Crystal & Space group & Case & lab value & Functional & Remark & Result \\
\hline
TiGe & No. 194 & - & - & DFT (PBEsol) & doubtful & mean Fermi velocity ⟨v$_{F}$⟩ 3.241 10⁵ m/s \\
Zn5S3Te2 & C2 & - & - & HSE06@PBE & - & calculated E$_{g}$^dir 2.536 eV \\
HfZr2Se6 & P-3m1 & - & - & DFT (PBEsol) & - & density ρ 6.805 g/cm³; avg. NN distance r$_{NN}$ 2.763 angstrom; unit cell dimension a 4.336 angstrom; lattice parameter c 12.51 angstrom; average nearest-neighbor distance at the 4-coordinate Se site 2.823 angstrom \\
K2Sn2CS & P3m1 & +6.75% shear strain between [1-100] and [0001] & - & DFT (PBEsol) & - & calculated E$_{gap}$ 0.00 eV \\
VGaCu$_{4}$O$_{8}$ & No. 119 & - & - & DFT (r2SCAN) & - & max. atomic spin moment m$_{s}$ 0.645 Bohr magnetons \\
Sn5C4Ge & R3m & at 20 GPa & - & rev-vdW-DF2 & - & DOS near E$_{F}$ (about ±0.2 eV) 0.177 states/eV per atom \\
ordered AlTe$_{0.25}$S$_{0.25}$Se$_{0.5}$ & - & 2D sheet & - & DFT (PBEsol) & - & lowest zone-center optical phonon frequency (negative if imaginary) 55.73 cm-1 \\
Si$_{2}$N$_{2}$O & No. 44 & - & Si2N2O (Cmc21): formation enthalpy = -888 kJ/mol (powder, 298.15 K, Knudsen-cell mass spectrometry) & DFT (r2SCAN) & - & enthalpy of formation -1.84 eV/atom \\
cubic BaCl2 & Fm-3m & - & - & DFT (r2SCAN) & - & Hill-averaged shear modulus G$_{H}$ 12.69 GPa; Young's modulus (Voigt–Reuss–Hill average) 33.71 GPa; elastic stiffness constant C$_{11}$ 55.68 GPa; elastic stiffness constant C$_{12}$ 21.27 GPa; elastic stiffness constant C$_{44}$ 10.33 GPa \\
NaLiV2O6 & C2/c & -1% biaxial strain in the (001) plane & unstrained NaLiV2O6 (C2/c): volume = 13.27 Å³/atom (diffraction) & DFT (PBEsol) & - & mean atomic volume 13.3 Å³ per atom \\
SnTiBa$_{2}$O$_{6}$ & No. 123 & -0.5% biaxial strain in the (001) plane & - & CHGNet 0.3.0+D3(BJ) (machine-learned potential) & - & energy relative to the unstrained structure 0.631 meV/atom; average in-plane stress (tensile positive) -1.453 GPa \\
CuGaS2 & R-3m & +3% biaxial strain in the (0001) plane & unstrained CuGaS2 (I-42d): volume = 18.72 Å³/atom (diffraction) & DFT (LDA) & - & mean atomic volume 15.5 Å³ per atom \\